Calculated properties

orthorhombic Ba2In2Se5 [Pbca], after r2SCAN+rVV10 structural relaxation by r2SCANh => computed lowest direct bandgap 2.48 eV
zircon-type LuPO4 by HSE06+D3 => computed lowest direct bandgap 8.16 eV; vs observed: optical gap = 8.6 eV (host exciton creation energy)
monoclinic Ba2V2Te2O11 [P21/m], structure relaxed at the r²SCAN level by DD-r2SCANH with spin-orbit coupling => computed lowest direct bandgap 5.72 eV
tetragonal Cd3P2, structure relaxed at the r²SCAN level by B3LYP => computed lowest direct bandgap 0.92 eV; vs observed: band gap = 0.55 eV (tetragonal)
spinel CdFe2O4 [Fd-3m] by HSE06 => computed lowest direct bandgap 3.45 eV; vs observed: CdFe2O4 (alloy, Fd-3m): smallest direct gap = 2.1 eV (film, 130 nm, optical absorption)
monoclinic CdP4 [P21/c], structure relaxed at the r²SCAN level by QSGW with the vertex => computed lowest direct bandgap 1.25 eV; vs observed: band gap = 1.0 eV (monoclinic)
rock-salt RbCl [Fm-3m], on the r2SCAN+rVV10 structure by G₀W₀@r2SCAN => computed lowest direct bandgap 8.32 eV; vs observed: band gap = 8.2 eV (NaCl type)
monoclinic Ag3VO4 [C2/c], structure relaxed at the r²SCAN level by HISS => computed lowest direct bandgap 3.08 eV
monoclinic NaBa2Cu3S5 [C2/m] by BEEF-vdW => computed lowest direct bandgap 0.99 eV
NaCl by r2SCAN0 => computed lowest direct bandgap 7.76 eV; vs observed: band gap = 8.5 eV (NaCl type)
ottemannite Sn2S3 [Pnma] by r2SCAN0 => computed lowest direct bandgap 2.51 eV
monoclinic Tl2Hg3Te4 [C2/c] by r2SCAN => computed lowest direct bandgap 1.14 eV; vs observed: optical gap = 0.9 eV (at an unstated temperature)